marcasite-type RuSb2: calculated and measured properties

Debye temperature
- calculated, r²SCAN0: 401 K
- calculated, RPBE: 341 K
- calculated, DFT (LDA): 367.4 K
- calculated, DFT-HSE06: 386 K
- calculated, HSE06+D3: 400 K
- calculated, DFT-PBE: 352.1 K
- calculated, r²SCAN+D4: 373 K
- calculated, DFT-PBEsol: 362.4 K
- calculated, HSEsol: 395 K
- calculated, PBE0: 389 K
- calculated, rev-vdW-DF2: 347.3 K
- calculated, vdW-DF2: 312 K
- calculated, OFR2: 366 K
- calculated, DFT-r2SCAN: 373.8 K
- lab: 359 K (single crystal, calorimetric, specific heat)

Density
- calculated, DFT-PBE: 8.728 g/cm³
- calculated, r²SCAN+rVV10: 8.97 g/cm³
- calculated, optB86b-vdW: 8.87 g/cm³
- calculated, r²SCANh: 8.98 g/cm³
- calculated, DFT-PBEsol: 9.083 g/cm³
- calculated, DFT-r2SCAN: 8.87 g/cm³
- lab: 9.18 g/cm³ (loellingite, 298 K)
- lab: 9.063 g/cm³ (loellingite, 298 K)

Volume
- calculated, OFR2: 21.15 Å³/atom
- calculated, DFT-PBEsol: 21 Å³/atom
- calculated, DFT-HSE06: 21.01 Å³/atom
- calculated, optB86b-vdW: 21.51 Å³/atom
- calculated, DFT (LDA): 20.62 Å³/atom
- calculated, SevenNet-l3i5 (machine-learned potential): 21.87 Å³/atom
- calculated, PBE+D3: 21.09 Å³/atom
- calculated, vdW-DF2: 24.34 Å³/atom
- calculated, PBE0: 21 Å³/atom
- calculated, DFT-r2SCAN: 21.5 Å³/atom
- calculated, DFT-PBE: 21.85 Å³/atom
- calculated, vdW-DF-C09: 21.65 Å³/atom
- calculated, vdW-DF3-opt2: 21.53 Å³/atom
- calculated, PET-MAD-S 1.6+D3(BJ) (machine-learned potential): 21.19 Å³/atom
- lab: 21.05 Å³/atom (diffraction)